Calculated properties

1. SbAsP6 (R3, rhombohedral): SevenNet-0 (machine-learned potential) (remark: doubtful: it relaxed to a cell whose proportions differ from the given one's by over 8%) mean atomic volume 23.6 Å³ per atom
2. tantalum disulfide (R-3m, rhombohedral): r2SCAN+rVV10 mean atomic volume 19.9 Å³ per atom [experiment: TaS2 (Fmm2): volume 35.06 Å³/atom (diffraction)]
3. PtIr3 (Cmmm): OFR2 mean atomic volume 14.4 Å³ per atom
4. Sn5Ge3Si2 (R3m, rhombohedral): r2SCAN mean atomic volume 28.3 Å³ per atom
5. TaRuSb (F-43m): LDA mean atomic volume 18.7 Å³ per atom
6. La2SeSPo (Cm, monoclinic): r2SCAN mean atomic volume 32.7 Å³ per atom
7. Zn5S4Te (I-4m2, tetragonal): SevenNet-0 (machine-learned potential) mean atomic volume 21.9 Å³ per atom
8. ScYSb2O8 (I-4m2, tetragonal): PBEsol mean atomic volume 13.7 Å³ per atom
9. PdSrAs (I41md, tetragonal): HSE06 mean atomic volume 23.4 Å³ per atom
10. Ni4SnZr (F-43m, cubic), at 2.5 GPa: HSE12s mean atomic volume 13.2 Å³ per atom
11. In6P5As (C222, orthorhombic): PET-MAD-S 1.6 (machine-learned potential) mean atomic volume 26.2 Å³ per atom
12. SnGa2CdO6 (P-3m1, trigonal): SevenNet-l3i5+D3(BJ) (machine-learned potential) mean atomic volume 12.4 Å³ per atom
13. CsRb4Cl5 (Immm): PBEsol mean atomic volume 36.3 Å³ per atom
14. Cd4MgTe5 (I-4m2, tetragonal), -3% biaxial strain in the (001) plane: AM05 mean atomic volume 34.2 Å³ per atom
15. CdLiRbSe2 (I-4m2, tetragonal): rMS-RPBEl mean atomic volume 29.2 Å³ per atom
16. FeCo3Ga4 (P4/mmm): rVV10 (remark: doubtful) mean atomic volume 12.3 Å³ per atom
17. InZr3 (P63/mmc, hexagonal): PBEsol mean atomic volume 21.6 Å³ per atom [experiment: InZr3 (Pm-3m): volume 22.18 Å³/atom (diffraction)]
18. CdMgSi2As4 (I-4, tetragonal), +1.2% uniaxial strain along [110]: PBEsol mean atomic volume 23.5 Å³ per atom
19. Al2ZnSe3Te (P1, triclinic): r2SCAN mean atomic volume 25.9 Å³ per atom
20. SnGeSi2O8 (Cmm2, orthorhombic): LDA mean atomic volume 9.2 Å³ per atom
21. 2H-TaSe2 (P63/mmc), -0.8% uniaxial strain along [1-100]: rVV10 mean atomic volume 23.0 Å³ per atom [experiment: unstrained TaSe2 (P63/mmc): volume 21.58 Å³/atom (diffraction)]
22. SnIn4 (C2/m, monoclinic): r2SCAN mean atomic volume 26.5 Å³ per atom
23. B1 lead selenide, +0.5% biaxial strain in the (110) plane: r2SCAN+rVV10 mean atomic volume 29.1 Å³ per atom [experiment: unstrained PbSe (Fm-3m): volume 28.71 Å³/atom (diffraction)]
24. B5N4Sb (Imm2): HSE06 mean atomic volume 7.9 Å³ per atom